Relaxed structures from a DFT study of Al on Bi's site in Bi2Se3 (R-3m)

They can include metastable forms and reference structures, such as a clean host or a free molecule. Learned potentials proposed many of the starting structures, and made any amorphous part.

A periodic cell (AlBi19Se30), relaxed in r2SCAN+rVV10:
50
Lattice="-10.3616 3.5894 0 -4.1447 -4.7858 -9.76 -6.217 -5.9823 9.76" pbc="T T T"
Se -4.159 -4.784 -9.727
Bi -12.418 -2.391 -7.774
Bi -8.286 -2.403 -7.791
Se -14.515 -3.586 -6.252
Se -10.343 -3.608 -6.244
Se -6.234 -3.608 -6.245
Se -12.403 0.042 -6.239
Se -16.596 -4.805 -3.456
Se -12.461 -4.805 -3.453
Se -8.294 -4.801 -3.461
Se -14.503 -1.209 -3.48
Se -6.216 -1.186 -3.453
Se -10.314 -1.223 -3.428
Bi -18.668 -5.973 -1.882
Bi -14.527 -5.976 -1.891
Bi -10.373 -5.986 -1.895
Bi -6.215 -5.987 -1.917
Bi -12.446 -2.406 -1.899
Bi -8.283 -2.398 -1.901
Bi -4.136 -2.388 -1.931
Bi -10.356 1.214 -1.882
Se -16.589 -7.171 0.033
Se -12.434 -7.175 0.028
Se -8.3 -7.188 0.018
Se -10.347 -3.58 0.016
Se -8.293 -0.003 0.036
Se -4.155 -0.001 0.019
Se -6.012 -3.691 0.129
Se -14.497 -3.377 0.121
Se -12.633 -0.11 0.135
Al -14.503 -1.185 1.738
Bi -8.234 -4.775 1.95
Bi -12.452 -4.736 1.947
Bi -6.199 -1.26 1.949
Bi -2.094 -1.254 1.947
Bi -10.417 -1.203 1.95
Bi -10.365 -8.364 1.992
Bi -16.54 -4.732 1.955
Se -5.928 -5.814 3.253
Se -4.143 -2.702 3.263
Se -12.712 -2.234 3.26
Se -14.492 -5.96 3.504
Se -10.341 -5.937 3.512
Se -8.31 -2.396 3.503
Se -8.255 -7.171 6.292
Se -14.564 -3.622 6.324
Se -6.222 -3.591 6.303
Se -10.398 -3.537 6.315
Bi -12.454 -4.781 7.894
Bi -8.288 -4.766 7.866

A periodic cell (AlBi37Se57), relaxed in r2SCAN+rVV10:
95
Lattice="-4.1447 9.5717 -9.76 -14.5063 3.5894 0 -4.1447 11.9646 9.76" pbc="T T T"
Se -4.152 9.578 -9.751
Bi -16.579 11.963 -7.818
Bi -12.433 11.979 -7.814
Bi -8.295 11.968 -7.819
Se -4.143 7.17 -6.267
Se -14.507 10.766 -6.268
Se -10.365 10.763 -6.268
Se -6.221 10.767 -6.267
Se -16.577 14.363 -6.266
Se -12.41 14.385 -6.264
Se -8.287 14.371 -6.272
Se -10.361 5.979 -3.485
Se -6.208 5.98 -3.481
Se -16.58 9.567 -3.486
Se -12.431 9.566 -3.484
Se -8.282 9.573 -3.481
Se -4.136 9.571 -3.502
Se -10.308 13.133 -3.454
Se -14.487 13.162 -3.48
Se -6.218 13.155 -3.481
Se -16.567 16.747 -3.487
Se -12.449 16.728 -3.461
Se -8.306 16.748 -3.476
Bi -12.43 4.78 -1.927
Bi -8.29 4.786 -1.923
Bi -4.14 4.789 -1.927
Bi -14.499 8.361 -1.933
Bi -10.358 8.371 -1.922
Bi -6.205 8.377 -1.935
Bi -12.423 11.943 -1.901
Bi -16.568 11.963 -1.941
Bi -8.281 11.958 -1.924
Bi -10.346 15.55 -1.887
Bi -18.644 15.554 -1.938
Bi -14.495 15.555 -1.937
Bi -6.222 15.561 -1.924
Bi -8.294 19.146 -1.929
Bi -16.585 19.152 -1.933
Bi -12.441 19.154 -1.91
Se -10.358 3.589 0.007
Se -6.213 3.599 0.005
Se -2.074 3.597 0.006
Se -12.434 7.177 0.003
Se -8.285 7.18 -0.005
Se -14.495 10.754 -0.012
Se -10.35 10.763 0.007
Se -12.445 14.347 0.01
Se -8.292 14.342 0.014
Se -18.653 17.947 -0.009
Se -14.524 17.939 0.003
Se -10.363 17.936 0.014
Se -20.733 21.533 0.006
Se -16.577 21.54 0.004
Se -12.444 21.528 0.015
Se -4.138 7.398 0.115
Se -6.021 10.654 0.118
Se -16.757 14.248 0.108
Al -4.151 9.567 1.729
Bi -14.513 5.999 1.945
Bi -10.351 5.988 1.949
Bi -6.184 6.036 1.924
Bi -16.614 9.62 1.924
Bi -8.231 9.57 1.931
Bi -6.191 13.095 1.926
Bi -14.574 13.157 1.923
Bi -16.614 16.688 1.915
Bi -12.447 16.738 1.94
Bi -8.283 16.726 1.946
Bi -18.658 20.318 1.946
Bi -14.53 20.316 1.947
Bi -10.366 20.333 1.943
Bi -12.431 9.57 1.957
Bi -10.383 13.144 1.953
Se -16.855 12.118 3.242
Se -18.652 15.232 3.242
Se -5.956 8.524 3.253
Se -14.522 8.403 3.495
Se -10.329 8.376 3.498
Se -12.473 11.959 3.499
Se -8.282 11.959 3.493
Se -14.528 15.539 3.485
Se -10.371 15.547 3.497
Se -6.202 15.518 3.494
Se -16.605 19.105 3.494
Se -12.441 19.135 3.496
Se -14.528 10.777 6.267
Se -10.359 10.78 6.282
Se -6.231 10.77 6.284
Se -16.585 14.353 6.274
Se -12.438 14.355 6.28
Se -8.289 14.408 6.303
Se -18.652 17.916 6.27
Bi -14.517 13.165 7.833
Bi -10.376 13.172 7.855
Bi -6.207 13.161 7.853

A periodic cell (AlBi19Se30), relaxed in HSE06:
50
Lattice="-10.3616 3.5894 0 -4.1447 -4.7858 -9.76 -6.217 -5.9823 9.76" pbc="T T T"
Se -4.163 -4.784 -9.733
Bi -12.413 -2.394 -7.798
Bi -8.281 -2.403 -7.809
Se -14.512 -3.585 -6.307
Se -10.343 -3.608 -6.305
Se -6.23 -3.61 -6.3
Se -12.407 0.039 -6.298
Se -16.59 -4.797 -3.395
Se -12.467 -4.8 -3.395
Se -8.295 -4.791 -3.399
Se -14.505 -1.213 -3.429
Se -10.316 -1.227 -3.377
Se -6.216 -1.191 -3.397
Bi -18.672 -5.966 -1.865
Bi -14.529 -5.982 -1.878
Bi -10.374 -5.984 -1.877
Bi -6.22 -5.98 -1.896
Bi -12.447 -2.401 -1.875
Bi -8.293 -2.388 -1.887
Bi -4.143 -2.394 -1.906
Bi -10.354 1.215 -1.869
Se -16.59 -7.173 0.028
Se -12.433 -7.175 0.024
Se -8.3 -7.188 0.017
Se -10.347 -3.581 0.015
Se -8.292 -0.003 0.033
Se -4.155 0.001 0.015
Se -6.016 -3.691 0.13
Se -14.494 -3.377 0.125
Se -12.626 -0.111 0.136
Al -14.499 -1.183 1.711
Bi -8.225 -4.775 1.93
Bi -16.536 -4.733 1.938
Bi -12.45 -4.738 1.928
Bi -6.193 -1.269 1.926
Bi -2.096 -1.264 1.927
Bi -10.421 -1.203 1.927
Bi -10.364 -8.361 1.973
Se -5.929 -5.817 3.205
Se -4.143 -2.698 3.219
Se -12.705 -2.239 3.206
Se -8.305 -2.396 3.445
Se -14.489 -5.956 3.453
Se -10.334 -5.937 3.453
Se -8.267 -7.178 6.358
Se -14.568 -3.625 6.383
Se -6.23 -3.588 6.36
Se -10.393 -3.537 6.376
Bi -12.457 -4.784 7.914
Bi -8.287 -4.766 7.885

A periodic cell (AlBi19Se30), relaxed in DD-RSH-CAM:
50
Lattice="-10.3616 3.5894 0 -4.1447 -4.7858 -9.76 -6.217 -5.9823 9.76" pbc="T T T"
Se -4.162 -4.784 -9.733
Bi -12.414 -2.394 -7.792
Bi -8.281 -2.402 -7.804
Se -14.511 -3.583 -6.29
Se -10.342 -3.607 -6.288
Se -6.23 -3.609 -6.283
Se -12.407 0.04 -6.281
Se -16.591 -4.798 -3.41
Se -12.468 -4.801 -3.412
Se -8.295 -4.793 -3.414
Se -14.505 -1.214 -3.446
Se -10.317 -1.229 -3.392
Se -6.215 -1.191 -3.412
Bi -18.672 -5.967 -1.87
Bi -14.53 -5.981 -1.883
Bi -10.374 -5.983 -1.882
Bi -6.219 -5.98 -1.901
Bi -12.447 -2.401 -1.88
Bi -8.291 -2.39 -1.891
Bi -4.142 -2.394 -1.911
Bi -10.356 1.213 -1.874
Se -16.59 -7.172 0.029
Se -12.433 -7.175 0.024
Se -8.3 -7.188 0.017
Se -10.346 -3.581 0.015
Se -8.294 -0.004 0.032
Se -4.155 0.001 0.015
Se -6.017 -3.69 0.133
Se -14.494 -3.377 0.128
Se -12.626 -0.11 0.139
Al -14.499 -1.182 1.716
Bi -8.226 -4.775 1.936
Bi -16.537 -4.735 1.943
Bi -12.449 -4.74 1.933
Bi -6.194 -1.267 1.931
Bi -2.095 -1.263 1.932
Bi -10.419 -1.203 1.933
Bi -10.364 -8.361 1.978
Se -5.926 -5.816 3.215
Se -4.143 -2.699 3.228
Se -12.707 -2.238 3.215
Se -14.489 -5.955 3.471
Se -10.334 -5.936 3.472
Se -8.305 -2.396 3.463
Se -8.267 -7.179 6.341
Se -6.23 -3.589 6.344
Se -14.569 -3.626 6.367
Se -10.394 -3.538 6.359
Bi -12.457 -4.782 7.908
Bi -8.288 -4.767 7.879
